Simulation summary

HSEsol predicts that Sc substituting for Mo in TaMoSi2C4 in P3m1 (1 in 4) has a DOS near EF (about ±0.4 eV) of 0.236 states/eV per atom.

DFT-r2SCAN predicts that the (100) surface of orthorhombic actinium cobalt chloride (Ac₄CoCl₅) in No. 71 (4.0 Å thick) has an ionization energy of 2.61 eV.

PBEsol+DMFT predicts that the (110) surface of monoclinic chromium titanium telluride (CrTi₂Te₄) in No. 12 (7.2 Å thick) has a maximum long-time d-shell magnetic moment in the paramagnetic phase of 4.058 Bohr magnetons and an instantaneous d-shell moment (maximum over sites) of 4.180 Bohr magnetons.

In the lab, Lu2O2S (P-3m1) shows an optical gap of 4.48 eV (at an unstated temperature, by diffuse reflectance, on a powder). r2SCAN+D4 gives F substituting for O in Lu2O2S in P-3m1 (1 in 12) a calculated maximum bandgap in the neighbourhood of the Fermi energy of 3.438 eV and a calculated HOMO-LUMO gap of 0.000 eV.